{"compound": "rhombohedral ordered LiTa₀.₅Nb₀.₅O₃", "space_group": "R3̄, no. 148", "method": "PBE", "formation energy [eV/atom]": -2.65}
{"compound": "scheelite-type AgTcO4", "space_group": "I41/a", "method": "r²SCAN", "formation energy [eV/atom]": -1.23}
{"compound": "alpha-Ta2C", "space_group": "P-3m1", "method": "RPBE", "remark": "doubtful: it includes the strain energy of another functional's geometry", "formation energy [eV/atom]": -0.63, "measured": "formation enthalpy -213.4 kJ/mol (hexagonal, 298 K)"}
{"compound": "monoclinic Hf₂TaNbWC₅", "space_group": "Cm, no. 8", "method": "r2SCAN+rVV10", "remark": "doubtful: it includes the strain energy of another functional's geometry", "formation energy [eV/atom]": -0.74}
{"compound": "cubic Si₃As₄", "space_group": "P4̄3m, no. 215", "method": "PET-OMAD-S (machine-learned potential)", "formation energy [eV/atom]": -0.02}
{"compound": "monoclinic In₃Al₂GaP₂As₄", "space_group": "C2, no. 5", "method": "r²SCAN", "remark": "doubtful: it includes the strain energy of another functional's geometry", "formation energy [eV/atom]": -0.47}
{"compound": "SnGeBi2Te5", "space_group": "P1", "method": "PET-OMAD-S (machine-learned potential)", "formation energy [eV/atom]": -0.16}
{"compound": "tetragonal RuCuAl₄", "space_group": "I422, no. 97", "method": "r²SCAN", "formation energy [eV/atom]": -0.33}
{"compound": "rhombohedral ordered NaTa₀.₅Nb₀.₅O₃", "space_group": "R3m, no. 160", "method": "PBE", "formation energy [eV/atom]": -2.64}
{"compound": "orthorhombic ordered CuAl₀.₅In₀.₅F₄", "space_group": "Immm, no. 71", "method": "PBE", "formation energy [eV/atom]": -2.22}
{"compound": "orthorhombic CoCuAl₂", "space_group": "Pmn2₁, no. 31", "method": "LDA", "remark": "doubtful: it includes the strain energy of another functional's geometry", "formation energy [eV/atom]": -0.35}
{"compound": "triclinic SnGe₂S₂O₄", "space_group": "P1, no. 1", "method": "PBE", "formation energy [eV/atom]": -0.98}
{"compound": "monoclinic ordered Ga₀.₂₅Al₀.₇₅P₀.₂₅Sb₀.₂₅As₀.₅", "space_group": "Pm, no. 6", "method": "PBEsol+D3", "remark": "doubtful: it includes the strain energy of another functional's geometry", "formation energy [eV/atom]": -0.31}
{"compound": "ordered SnPtSe₁.₅S₂.₅", "system": "sheet", "method": "PET-OMAD-S (machine-learned potential)", "formation energy [eV/atom]": -0.41}
{"compound": "M'-type YTaO₄", "method": "MS2", "remark": "doubtful: it includes the strain energy of another functional's geometry", "formation energy [eV/atom]": -3.44, "measured": "formation enthalpy -2067 kJ/mol (M' monoclinic, powder, 298 K, oxide melt solution calorimetry with literature oxide enthalpies)"}
{"compound": "monoclinic ordered Hf₀.₅Ti₀.₅NCl", "space_group": "P2₁/m, no. 11", "method": "r2SCAN+rVV10", "remark": "doubtful: it includes the strain energy of another functional's geometry", "formation energy [eV/atom]": -2.05}